Calculated properties

Ag2 Er1 In1(110) (space group Fm-3m, cubic), 9.7 Å thick layer by GGA-PBEsol -> net spin moment 0.62 μB/atom
C1 N2 Nb1 Zr2 (space group I4/mmm, tetragonal) by PBEsol+DMFT -> maximum long-time d-shell magnetic moment in the paramagnetic phase 0.050 μ_B, largest instantaneous d-shell moment m_inst 1.644 μ_B, effective mass enhancement 1.043
SrPd12 (space group Immm), Cd substituting for Pd (site 2 of 3), 1 in 24 by HSE06 hybrid DFT -> energy of substitution -1.64 eV
Br4 Cu2 Zn1(101) (space group I-42m, tetragonal), 5.0 Å thick layer by GGA-PBEsol -> calculated bandgap 2.08 eV
Co1 Hf1 Mo1 Ti1 (space group F-43m, cubic), neutral point defect Hf_Co, 32 atoms per supercell, pure elements as reference by r2SCAN meta-GGA -> formation energy E_f 1.07 eV
At2 Cd1 (space group R-3m, rhombohedral) by PBEsol+D3 -> calculated minimum vertical band gap 1.462 eV
Hf1 Mg1 Ni1 Zn1 (space group F-43m, cubic), point defect In_Mg, 1 in every 8 substituted by optB86b-vdW -> average DOS within approximately ±0.4 eV of the Fermi level 0.491 states/eV per atom
SrPd2Sb2, (100) film, about 14 Å thick, with Ni for the outermost Pd by GGA-PBEsol -> average nearest-neighbor distance ⟨dNN⟩ 2.718 Å, thickness between the outermost atoms 11.95 Å, shortest interatomic distance between a substituted site and the remainder of the film 2.443 Å
Ca2 Ir1 Nb4 Pt3 (space group Amm2, orthorhombic) by GGA-PBEsol -> ρ_calc 9.973 g cm⁻³, average nearest-neighbor distance ⟨dNN⟩ 2.695 Å, lattice parameter a 5.972 Å, b 6.197 Å, cell length c 11.06 Å, average distance from Ir to its 5 nearest neighbors 2.559 Å
Fe2RuNi2Cu (space group C2) by GGA-PBEsol -> atomic volume 11.2 Å³ per atom
Bi1 Ru1 Sb1(010) (space group P2_1/c, monoclinic), 13.6 Å thick layer by r2SCAN meta-GGA (remark: doubtful: the gap is so narrow that the bands may be crossed or inverted) -> calculated minimum vertical band gap 0.115 eV
Ba1 Ga4 Sr1 Te8 (space group C222, orthorhombic) by GLLB-SC (remark: doubtful) -> hole eff. mass (directional harmonic avg.) 0.606 mₑ
As1 Ba1 F1 Mg1(100) (space group P4/nmm, tetragonal), 6.5 Å thick layer by HSE06 hybrid DFT -> EA 2.43 eV
F3 Ir2 O2(001) (space group C2/c, monoclinic), 13.6 Å thick layer by BEEF-vdW -> vacuum work function 6.32 eV
Pd8TaIn7 (space group Cmmm), middle pair by GGA-PBEsol (remark: doubtful) -> E(pair) − E(isolated defects) -0.148 eV
As1 Sn1(10-10) (space group P6_3/mmc, hexagonal), 6.9 Å thick layer by PBEsol+D3(BJ) -> calculated bandgap 0.00 eV
Cl1 I1 (space group Cm, monoclinic), point defect Br_Cl (2-fold site), 1 in every 16 substituted by SCAN+rVV10 (remark: doubtful: it includes the strain energy of another functional's geometry) -> energy of substitution 0.08 eV
YS2 (space group C2/m), (010) surface, 8.5 Å film by HISS+SOC (remark: doubtful: it includes the strain energy of another functional's geometry) -> surface energy σ 0.75 J/m2
Cr4 Ni5 Rh4(110) (space group I4/m, tetragonal), 13.0 Å thick layer by r2SCAN meta-GGA -> net spin moment 0.91 μB/atom
Cu3 Ni2 Y2 (space group C2/m, monoclinic) by HSE06 hybrid DFT -> calculated bandgap 0.00 eV
Cd1 Pb3 S2 Se2(11-20) (space group R-3m, rhombohedral), 10.4 Å thick layer by HSE06 hybrid DFT -> surface energy σ 0.31 J/m2
Mo3 S7 Te1 W1 (space group Pm, monoclinic) by r²SCAN+D3(BJ) -> lattice parameter a 5.544 Å, b 3.215 Å, cell length c 12.72 Å
Co1 Ge1 Hf1 (space group P4/nmm, tetragonal), point defect Si_Ge, 1 in every 8 substituted by BEEF-vdW -> energy of substitution -0.59 eV
tetragonal AgInSe2, point defect Na_In, 1 in every 8 substituted by MS0 -> calculated maximum gap around the Fermi energy 0.443 eV, calculated energy separation between the highest filled and lowest empty states 0.000 eV; vs experiment: undoped AgInSe2 (chalcopyrite, I-42d): band gap 1.23 eV (200 K, optical absorption)
In3AlP2Sb2 (space group Pm), Cd substituting for In (site 3 of 3), 1 in 12 by GGA-PBEsol -> energy of substitution 0.30 eV
Co2 Ni4 Pt3 (space group C2/m, monoclinic), neutral point defect V_Pt (next to 3 Co, 7 Ni and 2 Pt), 36 atoms/cell by GGA-PBEsol -> mean radial displacement of the defect's first coordination shell (positive outward) -0.056 Å, largest atomic shift in the host crystal 0.099 Å
Zn3Hg5Se4Te4 (space group Cm) by r2SCAN meta-GGA -> atomic volume 29.8 Å³ per atom
zinc-blende LiCl(110), 7.7 Å thick layer by LAK -> VBM depth below vacuum 8.04 eV
Ir2 Si2 Ta1 Zr1 (space group P2_1/m, monoclinic), point defect Mo_Ta, 1 in every 4 substituted by HSE06 hybrid DFT (remark: doubtful: it includes the strain energy of another functional's geometry) -> energy of substitution 0.91 eV
Fe1 Si2(001) (space group P4/mmm, tetragonal), 20.4 Å thick layer by TM -> average DOS within approximately ±0.2 eV of the Fermi level 0.408 states/eV per atom
Ag1 Ru5 Y6(001) (space group Immm, orthorhombic), 14.3 Å thick layer by HSE06 hybrid DFT -> calculated bandgap 0.00 eV
Cd2 S5 Se1 Zn4 (space group Cm, monoclinic), neutral point defect V_Zn (site 4 of 4), 36 atoms per supercell, pure elements as reference by r2SCAN meta-GGA -> formation energy E_f 3.96 eV